DFT results

Measurements on TiSi2 (Fddd) find a formation enthalpy of -0.62 eV/atom (298 K).
Q: What does revTPSS give for C54 TiSi2 in Fddd, No. 70?
A: The heat of formation is -0.71 eV atom⁻¹.

Measurements on CaS (Fm-3m) find a = 5.69 Å (powder, X-ray diffraction).
Task: estimate the DFT (LDA) result for rock-salt CaS in Fm-3m.
Answer: a 5.564 Å

Q: What does revPBE+D3 give for C14 Laves phase TiCr2?
A: The orientation-averaged shear modulus G is 81.0 GPa, the isotropic Young's modulus is 216 GPa, the effective isotropic Poisson ratio is 0.333, the elastic tensor component C11 is 348 GPa, the elastic tensor component C12 is 150 GPa and the elastic tensor component C13 is 156 GPa.

Measurements on ScCu (Pm-3m) find a volume of 17.26 Å³/atom (diffraction).
Task: estimate the vdW-DF3-opt2 result for B2 ScCu in Pm-3m, No. 221.
Answer: volume per atom 16.8 A^3/atom

As measured, Bi3(TeO6)(BO3) (P63) has a volume of 13.97 Å³/atom (293 K, diffraction).
Q: What does optB86b-vdW give for Bi3(TeO6)(BO3) in P6_3, No. 173?
A: The volume per atom is 14.0 A^3/atom.

Experiment gives Zr2InC (P63/mmc) a bulk modulus of 127 GPa (MAX phase).
Q: What does PET-OMat, Reuss's bound at 300 K, on a structure that the potential relaxed and DFT didn't give for Zr2InC MAX phase in P6_3/mmc, No. 194?
A: The B0 is 106 GPa.

Experimentally, K2FeGe3Se8 (P21) has a band gap of 1.95 eV (monoclinic).
Task: estimate the HSE06+D3 result for K2FeGe3Se8 in P2_1, No. 4 (remark: D3 may have made this false).
Answer: computed band-gap energy 2.18 eV

In experiments on CoBr2 (P-3m1), the ordered moment is 2.8 μB (hexagonal, for Co, neutron diffraction).
Task: estimate the PBE0 result for CdI2-type CoBr2.
Answer: Co spin moment 2.68 Bohr magnetons

Q: What does r²SCAN0 give for Na2SrGeS4 in R3c, No. 161?
A: The heat of formation is -1.44 eV atom⁻¹.

Experiment gives GdSi (Pnma) a volume of 22.12 Å³/atom (diffraction).
Q: What does PBE0 give for GdSi in Pnma, No. 62?
A: The volume per atom is 22.2 A^3/atom.

Measurements on BaS (Fm-3m) find a band gap of 3.81 eV (NaCl structure, 2 K, indirect, X-Gamma).
Task: estimate the DFT-HSE06 result for rocksalt BaS in Fm-3m, No. 225 (based on the r²SCAN-rVV10 crystal structure).
Answer: computed band-gap energy 3.12 eV

Q: What does r²SCAN0 give for tetragonal Mn2B in I4/mcm?
A: The magnetic moment per atom is 2.47 μ_B/atom.

When Sb2Te3 (R-3m) is measured, the electronic permittivity is 32.5 (along c).
Task: estimate the revPBE result for rhombohedral Sb2Te3 in R-3m (remark: it relaxed far from the starting structure).
Answer: high-frequency dielectric constant 18.0

Q: What does PBE0 give for monoclinic CuF2 (remark: in its own antiferromagnetic order)?
A: The magnetic moment per atom is 0.00 μ_B/atom.

As measured, RbI (Fm-3m) has a bulk modulus of 10.6 GPa (300 K).
Task: estimate the B3LYP result for NaCl-type RbI.
Answer: B0 9 GPa

Task: estimate the revPBE result for CeRhAs in Pnma.
Answer: Ce spin moment 0.00 Bohr magnetons

Experiment gives MnB2 (P6/mmm) an ordered moment of 2.6 μB (powder, for Mn, neutron diffraction).
Task: estimate the DFT-r2SCAN result for AlB2-type MnB2 in P6/mmm.
Answer: Mn spin moment 2.90 Bohr magnetons

Task: estimate the r²SCAN0 result for Hg3AsS4Br in P6_3mc, No. 186.
Answer: heat of formation -0.34 eV atom⁻¹

Task: estimate the DFT-PBE result for CdI2-type TiCl2 in P-3m1.
Answer: Ti spin moment 1.20 Bohr magnetons

In experiments on RhSn2 (I4/mcm), a = 6.411, c = 5.654 Å (CuAl2 type).
Task: estimate the RPBE result for RhSn2 in I4/mcm, No. 140.
Answer: a 6.544 Å and unit-cell parameter c 5.804 Å

Q: What does revPBE+D3 give for Cs2ZnGe3S8 in P2_1/c, No. 14 (remark: it relaxed far from the starting structure)?
A: The heat of formation is -0.76 eV atom⁻¹.

Experiment gives CdGa2S4 (I-4) a smallest direct gap of 3.25 eV (thiogallate, 300 K, forbidden transition, optical).
Q: What does r²SCANh give for defect chalcopyrite CdGa2S4 in I-4?
A: The computed direct band gap is 3.35 eV.

Q: What does BLYP give for HfAg in P4/nmm, No. 129?
A: The volume per atom is 20.6 A^3/atom.

Q: What does optB88-vdW give for InPS4 in I-4?
A: The heat of formation is -0.40 eV atom⁻¹.

In the lab, CuGaSe2 (I-42d) shows a volume of 21.76 Å³/atom (293 K, diffraction).
Q: What does RPBE give for chalcopyrite CuGaSe2 in I-42d, No. 122?
A: The volume per atom is 23.5 A^3/atom.

Measurements on Ni2VSn (Fm-3m) find a volume of 13.74 Å³/atom (diffraction).
Q: What does DFT-HSE06 give for Heusler Ni2VSn in Fm-3m, No. 225?
A: The volume per atom is 13.8 A^3/atom.

As measured, IrAl (Pm-3m) has a formation enthalpy of -185 kJ/mol (give or take 0.018, by direct synthesis calorimetry).
Task: estimate the BEEF-vdW result for CsCl-type IrAl.
Answer: heat of formation -0.95 eV atom⁻¹

Q: What does DFT-PBE give for NaBO2 in R-3c, No. 167?
A: The computed direct band gap is 4.10 eV.

Experimentally, TiNiSn (F-43m) has a = 5.93 Å (half-Heusler, powder).
Task: estimate the vdW-DF-cx result for half-Heusler TiNiSn in F-43m.
Answer: a 5.880 Å

When LiGaSe2 (Pna21) is measured, the volume is 22.98 Å³/atom (diffraction).
Task: estimate the MS2 result for orthorhombic LiGaSe2.
Answer: volume per atom 23.3 A^3/atom

When KCl (Fm-3m) is measured, the highest zone-centre phonon is 145.4 cm⁻¹.
Q: What does vdW-DF-cx give for B1 KCl (remark: without LO-TO splitting)?
A: The highest-frequency Γ mode without LO–TO splitting is 139 cm^-1.

When TbVO4 (I41/amd) is measured, the C66 is 13.1 GPa.
Q: What does vdW-DF3-opt2 give for TbVO4 in I4_1/amd, No. 141?
A: The elastic tensor component C33 is 314 GPa, the elastic tensor component C44 is 45.8 GPa and the elastic tensor component C66 is 15.9 GPa.